TiCrS2 (titanium chromium sulfide) (P-3m1)
functional: PBEsol
total magnetic moment per atom: 0.84 μB per atom

Fe2GeSi (P-6m2), (0001) biaxial strain, ε = +1%
functional: PBEsol
total magnetic moment per atom: 0.55 μB per atom
lab value: unstrained FeSi0.5Ge0.5 (alloy, P213): saturation moment per atom 0.1 μB (polycrystal, spontaneous moment)

La2RuMnO6 (lanthanum ruthenium manganese oxide) (Fm-3m)
functional: r²SCAN
total magnetic moment per atom: 0.41 μB per atom

BaAgFeAs2 (F222)
functional: PBE
total magnetic moment per atom: 0.00 μB per atom

CeRuPO (P4/nmm)
functional: PBEsol
total magnetic moment per atom: 0.12 μB per atom
lab value: net moment 0.107 μB/atom (the saturation moment along c, smaller than in the basal plane, at 2 K, by magnetisation measurements, on a single crystal)

Co2RuSi (cobalt ruthenium silicide) (Fm-3m)
functional: TPSS
total magnetic moment per atom: 1.04 μB per atom

Li2CoMn3O8 (R3m)
functional: PBEsol
total magnetic moment per atom: 0.42 μB per atom

HfCr3N4 (Pm-3m)
functional: r²SCAN
remark: not the ground state
total magnetic moment per atom: 1.09 μB per atom